crystal	symmetry	case	theory	result	measured
cubic scandium(III) nitride	-	-	DD-r2SCANH	bandgap difference (lowest direct − fundamental, DD-r2SCANH) 1.02 eV	-
KAg2TaS4	I-42m	-	r2SCAN	ΔHf -0.87 eV per atom	-
CsCl-type LiHg	-	-	r2SCAN+rVV10	V/N 17.4 Å³/atom	volume = 17.76 Å³/atom (diffraction)
CsSn(CO3)F	P-6m2	-	DD-r2SCANH with spin-orbit coupling	bandgap difference (lowest direct − fundamental, DD-r2SCANH) 0.07 eV	-
RaBaPb2	Amm2	-	r2SCAN	D_calc 7.42 g cm⁻³; signed distance to the hull of all other phases (positive above) 4 meV per atom; cohesive energy 3.01 eV per atom; DOS(EF) 0.28 per eV per atom	-
AgCa2LaS4	Cmmm	-	r2SCAN	V/N 23.6 Å³/atom	-
forsterite (dimagnesium silicate)	Pnma	-	r2SCAN	ΔHf -3.08 eV per atom	formation enthalpy = -2175.7 kJ/mol (olivine, 298.15 K)
LaNiC2 (lanthanum nickel dicarbide)	Amm2	-	r2SCAN+rVV10	calculated VBM–CBM gap 0.00 eV	band gap = 0 eV (a metal, no gap)
Cs2MgI2Br2	I4/mmm	-	HSE06	calculated min. direct gap 4.26 eV	-
TiNb2ON4	Cmcm	-	r2SCAN	ΔHf -1.55 eV per atom	-
LuHI2	R3m	temperature: 300, doping: 19	a constant relaxation time in r2SCAN with spin-orbit coupling	n-type Seebeck coefficient S (10¹⁹ cm⁻³, 300 K, CRTA) -430 uV/K; S (p = 10¹⁹ cm⁻³, T = 300 K, constant τ) 327 uV/K	-
half-Heusler yttrium palladium bismuthide	-	element: Pd	r2SCAN, with a core hole	mean Pd 3d5/2 BE (with core hole) 337.22 eV; ΔEB of Pd 3d5/2 (max − min over sites) 0.00 eV	-